DFT results

compound, symmetry, case, theory, cell volume per atom [Å³ per atom], measured
CsAs, Cmcm, -, PET-OMat-S (machine-learned potential), 39.8, CsAs (P-62m): volume = 37.44 Å³/atom (diffraction)
tetragonal strontium gold tin silicide (SrAuSn2Si), "I4mm, tetragonal", -, PET-OMat-S (machine-learned potential), 25.4, -
orthorhombic cesium oxide (CsO), "Immm, orthorhombic", -, rSCAN, 26.2, volume = 26.11 Å³/atom (diffraction)
rhombohedral silver yttrium indium iodide (Ag2YInI6), "R3, rhombohedral", -, r2SCAN meta-GGA, 38.0, -
orthorhombic Ba5Sb3P, "Cmc21, orthorhombic", -, DFT (PBEsol), 37.6, -
monoclinic ordered ZnSe0.25S0.5Te0.25, "Cm, monoclinic", -, Stillinger-Weber (force field), 22.9, -
NaAu2Cl3, I4/mmm, -, DFT (PBEsol), 23.2, -
orthorhombic titanium gallium silicide (TiGaSi), "Cmcm, orthorhombic", external pressure of 12 GPa, HISS, 13.6, -